Computed values

When cubic Ti3Ru (space group Fm-3m, #225) is calculated with r2SCAN meta-GGA, the theoretical band gap is 0.00 eV.

When tetragonal FeCu4S4 (space group I-42m, #121) is calculated with HSE06 hybrid DFT, the theoretical band gap is 0.00 eV.

When rhombohedral NaIrS2 (space group R3m, #160) is calculated with HSE06 hybrid DFT, the theoretical band gap is 2.03 eV.

We ran HSE06 hybrid DFT on Sc3N (space group R-3c) and found that its theoretical band gap is 0.00 eV.

When tetragonal BaPt2Zn2 (space group I4/mmm, #139) (at 3 GPa) is calculated with HISS, the theoretical band gap is 0.00 eV.

We ran SCAN0 on AlBN2 (space group R3m) (at 1.5 GPa) and found that its theoretical band gap is 5.57 eV.

We ran r2SCAN meta-GGA on rhombohedral GaAlB3N5 (space group R3m, #160) ((0001) biaxial strain, ε_∥ = +1.5%, ε_⊥ = 0) and found that its theoretical band gap is 3.29 eV.

When rhombohedral IrPtNiSi3 (space group R3m, #160) is calculated with HSE06 hybrid DFT, the theoretical band gap is 0.00 eV.

We ran B1WC on cubic Li3PS4 (space group P-43m, #215) and found that its theoretical band gap is 4.35 eV.

When tetragonal CaRhSn (space group P4/nmm, #129) is calculated with HSE12s, the theoretical band gap is 0.00 eV.

We ran HSE06 hybrid DFT on NaAlSe2 (space group C2) (+2.4% uniaxial strain along [010]) and found that its theoretical band gap is 3.65 eV.

We ran HSE06 hybrid DFT on monoclinic Li2ZnBrCl3 (space group Cm, #8) and found that its theoretical band gap is 5.55 eV.

When Ga2Al2P3Sb (space group R3m) (+2.25% shear strain between [0001] and [1-100]) is calculated with RS-DDH, the theoretical band gap is 0.75 eV.

We ran r2SCAN meta-GGA on triclinic CdAlInSeTe3 (space group P1, #1) and found that its theoretical band gap is 1.72 eV.

We ran HSE06 hybrid DFT on trigonal MgCd2S3 (space group P3m1, #156) and found that its theoretical band gap is 2.56 eV.

When rhombohedral Rh5Sn (space group R32, #155) is calculated with HSE06 hybrid DFT, the theoretical band gap is 0.00 eV.

When trigonal SrZrSO6 (space group P312, #149) (under +3.6% shear between [11-20] and [0001]) is calculated with r2SCAN meta-GGA, the theoretical band gap is 2.83 eV.

When hexagonal LiVTe2 (space group P63/mmc, #194) (-1% (0001) biaxial strain) is calculated with B1WC, the theoretical band gap is 1.07 eV.

We ran HISS+SOC on orthorhombic SrCaCdAsSb (space group Cmc21, #36) and found that its theoretical band gap is 1.33 eV.

We ran HSE06 hybrid DFT on tetragonal AlPS4 (space group I-4, #82) ((001) biaxial strain, ε_∥ = -3%, ε_⊥ = 0) and found that its theoretical band gap is 3.35 eV.

When rutile GeO2 (space group P42/mnm) (+1% uniaxial strain along [001]) is calculated with GW (G0W0@HSE06), the theoretical band gap is 4.62 eV. In the lab, unstrained GeO2 (rutile, P42/mnm) shows a band gap of 4.68 eV (10 K, optical absorption).

When YMoB4 (space group P6/mmm) is calculated with HSE06 hybrid DFT, the theoretical band gap is 0.00 eV. Measurements on YMoB4 (Pbam) find a band gap of 0.28 eV (resistivity vs temperature).

When Ti3TaNb2W3Al3 (space group Imm2) is calculated with DFT-LDA, the theoretical band gap is 0.00 eV.

We ran DFT-LDA on PbBrI (space group R-3m) (+2% biaxial strain in the (0001) plane, other dimensions held) and found that its theoretical band gap is 1.91 eV.